Computed values

| crystal | space group | case | observed | method | remark | result |
|---|---|---|---|---|---|---|
| CoCu intermetallic | P-6m2, No. 187 | - | - | optB86b-vdW | - | volume 11.2 Å^3/atom |
| hafnium titanium niobium nitride HfTiNbN3 | I4mm, No. 107 | uniaxial strain ∥ [110]: -0.5% | - | SevenNet-l3i5 (machine-learned potential) | - | energy relative to the unstrained structure 0.336 meV per atom; tension-positive uniaxial stress -2.041 GPa |
| magnesium zinc oxide MgZn2O3 | P3m1, No. 156 | - | - | rigid-ion Morse (force field) | - | volume 11.8 Å^3/atom |
| MnCo3 intermetallic | Pm-3m, No. 221 | - | - | MACE-MPA-0 (machine-learned potential) | not the ground state | enthalpy of formation 0.02 eV/atom |
| potarite (PdHg) | P4/mmm | - | - | WC | - | density of states N(E) averaged over approximately EF ± 0.2 eV 0.272 states/eV per atom; average electron speed at the Fermi level 9.672 10⁵ m/s |
| BaH2 | Pnma | - | - | GGA-PBEsol | without LO-TO splitting | ω_max(Γ) 969 cm-1 |
| strontium platinum oxide Sr4PtO6 | R-3c, No. 167 | uniaxial strain ∥ [1-100]: +2% | unstrained Sr4PtO6 (K4CdCl6 type, R-3c): a = 9.74, c = 11.9 Å (X-ray diffraction) | GGA-PBEsol | - | length of lattice vector a 9.825 Å; c-axis lattice parameter 11.82 Å; density ρ 6.561 g/cm3; average nearest-neighbor distance 2.237 Å; shortest Sr–neighbor distance in the first coordination shell 2.447 Å; maximum first-shell bond length around strontium 2.826 Å |
| ordered Cd0.5Mg0.5S0.5Se0.5 | Cm, No. 8 | - | - | PET-OMat-S (machine-learned potential) | - | lowest zone-center optical phonon frequency (negative if imaginary) 41.72 cm-1 |
| Mo2Co intermetallic | Fm-3m, No. 225 | - | - | PET-OMAD-S (machine-learned potential) | - | volume 15.3 Å^3/atom |
| tin lead silicide Sn3Pb3Si2 | P3m1, No. 156 | - | - | PET-MAD-S 1.6 (machine-learned potential) | - | enthalpy of formation 0.24 eV/atom |
| As1 In7 P6 | R3m, No. 160 | - | - | PBE+D3(BJ) | doubtful: it includes the strain energy of another functional's geometry | enthalpy of formation -0.17 eV/atom |
| gallium aluminum oxide GaAlO3 | R-3, No. 148 | - | - | PET-MAD-S 1.6+D3(BJ) (machine-learned potential) | without LO-TO splitting | ω_max(Γ) 726 cm-1 |
| perovskite SrCoO3 | - | - | net moment = 0.5 μB/atom (on a bulk sample) | revPBE | - | magnetic moment per atom 0.49 μB per atom |
| Ge1 O16 Ti1 Zr6 | C2, No. 5 | - | - | r²SCAN | - | hole eff. mass (directional harmonic avg.) 1.911 mₑ |
| Li8SnO6 | P63cm | - | - | MACE-MPA-0+D3(BJ) (machine-learned potential) | without LO-TO splitting | ω_max(Γ) 656 cm-1 |
| Mo3Cr3Ga2 intermetallic | R32, No. 155 | - | - | r²SCAN | - | volume 13.5 Å^3/atom |
| titanium vanadium silicide TiVSi4 | Amm2, No. 38 | ε_biax = +1.2% in the (001) plane | - | GGA-PBEsol | - | length of lattice vector a 3.595 Å; b 3.496 Å; c-axis lattice parameter 12.89 Å; density ρ 4.328 g/cm3; average nearest-neighbor distance 2.490 Å; shortest Ti–neighbor distance in the first coordination shell 2.567 Å |
| ordered Sn0.25Si0.75 | Fmm2, No. 42 | +1.8% shear deformation between [100] and [001] | - | rSCAN | - | energy relative to the unstrained structure 1.085 meV per atom; τ 0.781 GPa |
| barium zinc antimonide Ba2ZnSb2 | Ibam, No. 72 | ε_biax = -1% in the (001) plane | Ba2ZnSb2 (Ibam): a = 7.192, b = 14.133, c = 6.96 Å (200 K, diffraction, on the paper's own axes) | GGA-PBEsol | - | length of lattice vector a 7.063 Å; b 13.91 Å; c-axis lattice parameter 6.940 Å; density ρ 5.687 g/cm3; average nearest-neighbor distance 2.972 Å; shortest Zn–neighbor distance in the first coordination shell 2.749 Å |
| Bi1 O2 Sb1 Te2 | Cmmm, No. 65 | in the unit cell of BiSbO2Se2 | - | GGA-PBE | - | average nearest-neighbor distance 2.387 Å; avg. 1NN shell distance (Te site) 2.796 Å |
| As1 O6 Sr2 V1 | P4/mmm, No. 123 | in the unit cell of Sr2SbVO6 | - | GGA-PBEsol | - | average nearest-neighbor distance 2.126 Å; mean distance d_avg of the 6 nearest atoms from the As site 2.014 Å |
| WMoS6 | P4/mmm | - | - | r²SCAN | - | density of states N(E) averaged over approximately EF ± 0.2 eV 0.604 states/eV per atom |
| C2 Li1 O6 V1 | R-3, No. 148 | - | - | PBE+U | - | maximum atom-resolved spin moment 1.920 μ_B |
| C1 Hf1 N1 Ti1 | P4/mmm, No. 123 | - | C1 Hf1 N1 Ti1 (alloy, Fm-3m): Poisson's ratio = 0.21 (sound velocity) | SevenNet-l3i5 (machine-learned potential) | - | elastic constant C44 148.6 GPa; isotropic Poisson ratio (VRH) 0.244; polycrystalline longitudinal sound velocity 7.225 km s⁻¹; polycrystalline transverse sound velocity 4.202 km s⁻¹; elastic Debye temperature θD 619.8 K |
| ZnWF6 | R-3 | - | - | GGA-PBEsol | - | volume 13.1 Å^3/atom |
| simple cubic Si | - | ε_biax = +1% in the (111) plane | - | r2SCAN+D3(BJ) | - | density of states N(E) averaged over approximately EF ± 0.2 eV 0.405 states/eV per atom; average electron speed at the Fermi level 13.43 10⁵ m/s; energy relative to the unstrained structure 1.288 meV per atom; mean biaxial stress (tension positive) 1.356 GPa |
| indium gallium zinc oxide InGaZnO4 | R3m, No. 160 | ε_biax = -1% in the (0001) plane | - | GGA-PBEsol | doubtful | hole eff. mass (directional harmonic avg.) 1.014 mₑ |
| sodium nickel telluride NaNiTe2 | C2/c, No. 15 | - | - | GGA-PBEsol | - | enthalpy of formation -0.33 eV/atom |
| Ge2 Mg1 O7 Sn1 | C2, No. 5 | - | - | vdW-DF-C09 | - | volume 12.5 Å^3/atom |
| ordered Sn0.5Ge0.5 | Pmma, No. 51 | - | - | PET-OMAD-S (machine-learned potential) | without LO-TO splitting | ω_max(Γ) 233 cm-1 |
| SnPbSeTe | R3m | - | - | r²SCAN | - | calculated energy band gap 0.48 eV |
| tungsten titanium nitride WTiN2 | P-3m1, No. 164 | - | - | SevenNet-0 (machine-learned potential) | - | volume 10.0 Å^3/atom |